DFT results

Crystal  Space group  System  Method  Remark  Result  measured
rhombohedral VBGe₂  R3m, No. 160  -  PET-MAD-S 1.6 (machine-learned potential)  -  C11 184.1 GPa; C12 100.3 GPa; C13 84.38 GPa; C33 131.5 GPa; C44 -865.3 GPa  -
orthorhombic Cu₆ZnBi  Pmm2, No. 25  -2% isotropic strain within the (010) plane  DFT-r2SCAN  -  unit cell dimension a 4.124 angstrom; b-axis length 5.989 angstrom; c-axis length 4.512 angstrom; mass density 9.771 g/cm³; mean nearest-neighbour distance 2.553 angstrom; minimum first-shell distance around Cu 2.483 angstrom  -
rhombohedral KLiTa₂O₆  R32, No. 155  -  DFT-r2SCAN  without LO-TO splitting  highest optical phonon frequency at Γ 943 cm^-1  -
tetragonal LaRu₂As₂  I4/mmm, No. 139  -  DFT-r2SCAN  without LO-TO splitting  highest optical phonon frequency at Γ 277 cm^-1  -
L10 PdFe  -  -  EAM (force field)  -  volume per atom 13 Å^3/atom  -
Nb2WMo3  Cmm2  -  SevenNet-l3i5 (machine-learned potential)  without LO-TO splitting  highest optical phonon frequency at Γ 221 cm^-1  -
MoTe₂  -  nanosheet, isotropic in-plane strain of +4%  LAK  -  strain-induced change in total energy 34.26 meV/atom; mean in-plane stress (σ_xx + σ_yy)/2 (negative in compression) 3.464 N/m  -
rhombohedral Ru₄GeSi₃  R3, No. 146  uniaxially strained by -2.4% along [0001]  DFT-PBEsol  -  strain-induced change in total energy 8.345 meV/atom; axial stress under uniaxial loading (tensile positive) -8.450 GPa  -
cubic CdZnGa₄O₈  F4̄3m, No. 216  uniaxially strained by +1% along [001]  DFT-PBEsol  -  strain-induced change in total energy 0.292 meV/atom; axial stress under uniaxial loading (tensile positive) 1.004 GPa  -
orthorhombic HfZrO₄  Cmmm, No. 65  uniaxially strained by +1% along [100]  WC  -  theoretical energy gap 3.6 eV  -
cubic NaLaTi₂O₆  Fm3̄m, No. 225  at 1.5 gigapascals  DFT-PBEsol  -  theoretical minimum direct band gap 1.808 eV  -
Al3GaN4  Pm-3m  at 6 GPa  GW (G0W0@PBE)  -  theoretical minimum direct band gap 3.732 eV  Al0.75Ga0.25N (alloy, wurtzite, P63mc): band gap 5.25 eV (film, 300 K, deep-UV photoluminescence)
Sc3In2N5  I4/mmm  +0.5% biaxial strain in the (001) plane  DFT-HSE06  -  theoretical minimum direct band gap 1.455 eV  -
orthorhombic AgAl₃  Cmmm, No. 65  uniaxial ε_[010] = +1.6%, ε_⊥ = 0  DFT-PBEsol  -  mean nearest-neighbour distance 2.833 angstrom; minimum first-shell distance around Al 2.833 angstrom; distance from aluminum to the furthest atom in its first coordination sphere 2.870 angstrom  -
monoclinic Sn₂Ge₂STe₃  Cm, No. 8  -  TASK  doubtful  m_e* 0.19 mₑ  -
orthorhombic FeCoB₂  Pmn2₁, No. 31  -  MACE-MPA-0 (machine-learned potential)  -  volume per atom 8 Å^3/atom  -
rhombohedral NiFe  R3̄m, No. 166  -  DFT-PBEsol  -  net magnetic moment μ 1.6 Bohr magnetons per atom  NiFe (alloy, Fm-3m): saturation moment per atom 1.64 μB (magnetic induction)
hexagonal Pd₂SeTe  P6̄m2, No. 187  -  DFT-PBE  -  C33 151.0 GPa; C44 7.27 GPa; ν_VRH 0.447; polycrystalline longitudinal sound velocity 3.748 km/s; transverse wave speed c_T in a polycrystalline solid 1.157 km/s; elastic-constant Debye temperature T_D 143.5 K  -
orthorhombic TaCoC  Pmma, No. 51  -  DFT-PBE  -  net magnetic moment μ 0.1 Bohr magnetons per atom  -
trigonal In₂GaPAs₂  P3m1, No. 156  -  DFT-HSE06  -  theoretical minimum direct band gap 0.502 eV  -
orthorhombic SnGeSi₂O₈  Imm2, No. 44  +1% isotropic strain within the (010) plane  DFT-PBEsol  -  theoretical minimum direct band gap 2.311 eV  -
rhombohedral BaTiO₃  -  -1% isotropic strain within the (0001) plane  DFT-PBE  without LO-TO splitting  highest optical phonon frequency at Γ 544 cm^-1  unstrained BaTiO3 (R3m): highest zone-centre phonon 522 cm⁻¹ (single crystal, Raman scattering)
Fe₂STe  -  nanosheet, uniaxial strain of +4.8% in the sheet plane, transverse to the shortest primitive vector  BLYP  doubtful  vacuum work function 4.1 eV  -
monoclinic SnSi₁₁  Cm, No. 8  -  DFT (LDA)  doubtful: the gap is so narrow that the bands may be inverted  hole eff. mass (directional harmonic avg.) 0.211 mₑ  -